Simulation summary

InSb; r2SCAN+rVV10; average volume per atom: 35 A^3/atom [experiment: volume 34.12 Å³/atom (diffraction)]
Sr3Ga3Al in C2/m; r2SCAN+rVV10; average volume per atom: 28 A^3/atom
MnSb2 in I4/mcm; r²SCAN; average volume per atom: 22 A^3/atom
L12 Fe3Ge; r²SCAN; average volume per atom: 12 A^3/atom [experiment: Fe3Ge (P63/mmc): volume 12.21 Å³/atom (diffraction)]